1. Ti₃Ag₅ in P4/mmm, using the Ti₃Pd₅ cell parameters: r²SCAN+rVV10 average DOS within approximately ±0.2 eV of the Fermi level 0.490 states/eV per atom, degree of spin polarisation around E_F 5.10 %, maximum site-projected spin moment 0.774 Bohr magnetons
2. ordered Hg₀.₂₅Zn₀.₇₅S in P3m1, (0001) biaxial strain, ε = -1.5%: PET-OMat-S (machine-learned potential) total energy per atom referenced to zero strain 3.716 meV per atom, half-trace of the in-plane stress tensor (compression negative) -1.871 GPa
3. SrTiN2 in P4/nmm, at 20 GPa: DFT-r2SCAN (remark: doubtful) effective mass of electrons 0.23 m_e
4. Fe₃Ni₃Cd₂C₂ in P4mm: DFT-PBE average DOS within approximately ±0.2 eV of the Fermi level 0.936 states/eV per atom, degree of spin polarisation around E_F -6.46 %, maximum site-projected spin moment 1.942 Bohr magnetons
5. YVAs2 in P4/mmm, -1.5% biaxial strain in the (001) plane: DFT-PBEsol unit cell dimension a 3.805 Å, c-axis lattice parameter 5.446 Å, volumetric mass density 6.102 g/cm3, ⟨d_NN⟩ 2.690 Å, d_min(Y–first shell) 2.690 Å, longest Y bond length in the first coordination shell 2.723 Å
6. A15 V₃Ga, under an applied pressure of 16 GPa: DFT-PBEsol (remark: without LO-TO splitting) maximum zone-center phonon frequency (no LO-TO splitting) 304 cm^-1
7. CoAgSn₂ in Pmn2₁: DFT-PBEsol (remark: doubtful: it includes the strain energy of another functional's geometry) ΔH_f 0.06 eV atom⁻¹
8. MgI₂ in R3̄m, (0001) biaxial strain, ε = +1.5%: PET-OMat-S+D3(BJ) (machine-learned potential) total energy per atom referenced to zero strain 2.808 meV per atom, half-trace of the in-plane stress tensor (compression negative) 0.858 GPa
9. Zn₂SnGeO₆ in R3: DFT-PBEsol (remark: doubtful: it includes the strain energy of another functional's geometry) ΔH_f -1.63 eV atom⁻¹
10. SrTiO3 in R3m: DFT-HSE06 computed minimum vertical band gap 3.846 eV; vs experiment: SrTiO3 (cubic perovskite, Pm-3m): smallest direct gap 3.75 eV (Γ-Γ)
11. 1T-NbTe₂ in P3̄m1: DFT (LDA) (remark: without LO-TO splitting) maximum zone-center phonon frequency (no LO-TO splitting) 261 cm^-1; vs experiment: NbTe2 (monoclinic distorted 1T, C2/m): highest zone-centre phonon 254.1 cm⁻¹ (Raman spectroscopy)
12. ordered Ge₀.₅Sn₀.₅Se₂, two-dimensional crystal, using the ZrSnSe₄ cell parameters: DFT-HSE06 computed minimum vertical band gap 1.199 eV
13. MgZn₄S₃Se₂ in R3m, +2.4% strain along [11̄00], no Poisson relaxation: AM05 effective mass of electrons 0.15 m_e
14. Rb4MnGe2O7 in P-1: PBE+U ΔH_f -2.02 eV atom⁻¹
15. HfBiCl, two-dimensional crystal, in-plane strain: +2%, biaxial: PW91 (remark: doubtful) workfunction 3.88 eV
16. TaVS₅ in I4mm: DFT (LDA) (remark: without LO-TO splitting) maximum zone-center phonon frequency (no LO-TO splitting) 539 cm^-1
17. HfSeTe, two-dimensional crystal: DFT-HSE06 (remark: doubtful: this k-mesh is coarse for a metal) E_vac − E_CBM 4.56 eV
18. Pd2SeTe in P-6m2: DFT-PBE average DOS within approximately ±0.2 eV of the Fermi level 0.550 states/eV per atom
19. TiO₂ in P4₂/nmc: DFT-r2SCAN (remark: doubtful) m_h* (harmonic average over directions) 1.260 m_e; vs experiment: TiO2 (anatase, I41/amd): hole mass 0.8 m_e
20. Li₂MnV₃O₈ in R3̄m, under an applied pressure of 2 GPa: MACE-MPA-0 (machine-learned potential) volume 10.9 Å³/atom
21. TiMo₄Cr₃N₈ in P3m1: DFT-PBEsol volume 9.1 Å³/atom
22. Al₅InTe₃Se₃, two-dimensional crystal, in-plane strain: +1%, biaxial: DFT (LDA) (remark: doubtful) ionization potential 5.51 eV
23. Ta₂Nb₂As₄SbP₃ in Cm, (010) biaxial strain, ε = -0.5%: DFT-PBEsol volume 17.4 Å³/atom
24. LaYAl₂Se₆ in R32: HSE06@PBE computed VBM–CBM gap 1.49 eV
25. BaZrS₃ in P3m1: MACE-MPA-0 (machine-learned potential) volume 25.8 Å³/atom
26. ordered NaCl₀.₈Br₀.₂ in I4/mmm: PET-OMat-S (machine-learned potential) single-crystal elastic constant C44 11.89 GPa
27. FeNiB₂ in Pmn2₁, under biaxial strain of +2% in the (001) plane, other dimensions fixed: DFT (LDA) computed VBM–CBM gap 0.00 eV
28. SrAu₅ in P6/mmm, uniaxially strained by +1.5% along [0001]: DFT-PBE strain averaged over the two transverse directions -0.508 %
29. MoTaS₂Se₂ in P6̄m2: DFT (LDA) Fermi-level density of states 0.460 states/eV per atom
30. LuBiGa₂O₆ in P4/mmm: DFT-PBEsol bulk modulus B_0 197 GPa
31. SiP₂O₇ in P6₃/m: DFT (LDA) m_h* (harmonic average over directions) 1.808 m_e
32. Cd₂Hg₂ZnTe₅ in Imm2: DFT (LDA) computed minimum vertical band gap 0.173 eV